Calculated properties

Formula	Symmetry	Method	Remark	Result	lab value
CoCN2	P63/mmc	r2SCAN+U	-	computed minimum direct energy gap 2.38 eV	-
δ-lithium aluminate	-	HSE06	-	computed minimum direct energy gap 8.33 eV	-
Be3SrO4	P-62c	HSE06	-	computed minimum direct energy gap 5.72 eV	-
Ag3SbS4	Pmn2_1	HSE06	-	computed minimum direct energy gap 1.33 eV; computed Eg^SOC 1.32 eV; ρ 4.83 g/cm³; formation energy ΔEcp relative to the most competing phases -10 meV per atom	-
Al2Mg2Se4S	P3m1	HSE06	-	computed minimum direct energy gap 2.23 eV	-
BeIn2Se4	I-42m	HSE06	-	computed minimum direct energy gap 1.96 eV; computed Eg^SOC 1.81 eV	-
rock-salt yttrium nitride	-	HSE06	-	computed minimum direct energy gap 1.54 eV; computed Eg^SOC 1.06 eV; ρ 5.87 g/cm³; formation energy ΔEcp relative to the most competing phases -306 meV per atom	smallest direct gap 1.45 eV (powder, optical absorption edge), band gap 1.5 eV, density 5.9 g/cm³ (cubic, theoretical density)
AlAgGeSe4	I-4	HSE06	-	computed minimum direct energy gap 2.51 eV	-
delafossite CuSmO2	-	HSE06	4f levels left out	computed minimum direct energy gap 3.91 eV; computed Eg^SOC 3.75 eV	-
SrTe2	I4/mcm	HSE06	-	computed minimum direct energy gap 2.07 eV	-
WLu2O6	P2/c	r2SCAN+U	-	computed minimum direct energy gap 3.70 eV	-
Ga2SbP	I-42d	HSE06	-	computed minimum direct energy gap 1.71 eV; computed Eg^SOC 1.51 eV	-
PtNa2H2F8	C2/m	HSE06	-	computed minimum direct energy gap 4.77 eV; computed Eg^SOC 4.58 eV	-
NaUO3	Pnma	r2SCAN+U	-	computed minimum direct energy gap 2.44 eV	-
Sr2GeTe2S2	P2_1/m	HSE06	-	computed minimum direct energy gap 1.40 eV	-
PbRbPS4	P2_12_12_1	HSE06	-	computed minimum direct energy gap 3.38 eV; computed Eg^SOC 2.93 eV	-